Calculated properties

Compound, Space group, System, Theory, Remark, Result, experimental value
Zr5S2, P-1, "neutral H interstitial, 28-atom cell", r2SCAN, -, DOS within ~0.4 eV of EF 0.618 states/eV per atom, -
KBa2BiO, #10, "Cl_O, substituted fraction x = 1/6", r2SCAN, doubtful, substitutional energy 1.46 eV, -
Y2C3N6, C2/m, "Mn substituting for Y, 12.5% Mn", BEEF-vdW, -, net magnetic moment of the simulation cell (spin only) 4 Bohr magnetons; maximum atom-resolved spin moment 3.773 Bohr magnetons, -
KInSbH, #160, -, MS-PBEl, -, me* 0.07 m_0, -
Ag2PdO2, #12, -, MACE-MPA-0 (machine-learned potential), -, volume per atom 14.2 Å3/atom, Ag2PdO2 (Immm): volume = 13.56 Å³/atom (diffraction)
TaMnCo2, #225, "Mo_Mn, substituted fraction x = 1/8", MACE-MPA-0 (machine-learned potential), -, substitutional energy 1.14 eV, -
CoAuIn3, #156, "Pb_In (9-fold site), substituted fraction x = 1/18", HISS, -, DOS within ~0.4 eV of EF 0.248 states/eV per atom, -
Rb2GeF6, #186, -, LC-ωPBE, -, calculated widest gap in the density of states around EF 14.54 eV; calculated ε(lowest unoccupied) − ε(highest occupied) 14.54 eV, -
Ga3PAsSb, P3m1, "Se substituting for P (site 1 of 2), 1 in 8", LDA, doubtful: it includes the strain energy of another functional's geometry, substitutional energy 0.06 eV, -
WMo2Ge6, #71, -, PBEsol, -, calculated Eg 0.00 eV, -
Zr4NbNi5Sn5, R3m, "Ge substituting for Sn (site 5 of 5), 1 in 15", r2SCAN, -, a 4.289 Å; unit cell dimension c 52.57 Å; average distance from the impurity site to the 4 nearest atoms 2.577 Å; change in cell volume per atom -0.783 %, -
(100)-oriented SrMg2Ag4 surface, #139, 7.2 Å thick, PBEsol, -, γ_surf 1.03 J/m2, -
AlB2-type YB2, -, "In_Y, substituted fraction x = 1/8", rMS-RPBEl, -, DOS within ~0.4 eV of EF 0.295 states/eV per atom, -
KTaO3, #221, -, evGW@r2SCAN, -, calculated widest gap in the density of states around EF 4.075 eV; calculated ε(lowest unoccupied) − ε(highest occupied) 4.075 eV, "band gap = 3.5 eV (powder, diffuse reflectance)"
Nb4NiGa, #124, "neutral V_Nb, 24-atom supercell, elemental reference states", LDA, doubtful: it includes the strain energy of another functional's geometry, formation energy 3.76 eV, -
NbW, #227, -, HISS, -, calculated Eg 0.00 eV, -
Hf2Bi, #139, -, r2SCAN, -, calculated Eg 0.00 eV, -
CaMgGa2, #225, "In_Mg, substituted fraction x = 1/8", PET-OMat-S (machine-learned potential), -, substitutional energy 0.16 eV, -
Sr2ScRuO6, #148, "neutral Ru_Sr, 30 atoms/cell", r2SCAN+D3(BJ), not the ground state, net magnetic moment of the simulation cell (spin only) 7 Bohr magnetons; maximum atom-resolved spin moment 1.702 Bohr magnetons, -
Mn2BiTe, P-6m2, "neutral H interstitial, 32-atom cell", HSE06, -, net magnetic moment of the simulation cell (spin only) 64.18 Bohr magnetons; maximum atom-resolved spin moment 4.233 Bohr magnetons, -
CrTi3C3N, #8, -, WC, -, DOS within ~0.4 eV of EF 0.317 states/eV per atom; maximum atom-resolved spin moment 1.885 Bohr magnetons, -
Mg3Au, #185, -, BLYP, -, DOS within ~0.4 eV of EF 0.313 states/eV per atom, -
(001)-oriented In2Se surface, #12, 12.2 Å thick, HSE06, -, calculated minimum direct band gap 0.628 eV, -
CsKMg2As2, #99, -, HSE06, -, second-order elastic constant C33 19.32 GPa; second-order elastic constant C44 9.31 GPa; Poisson's ratio (Hill) 0.204; longitudinal wave speed cL in a polycrystal 3.375 km s⁻¹; S-wave velocity of the polycrystalline material 2.058 km s⁻¹; elastic-constant Debye temperature TD 218.4 K, -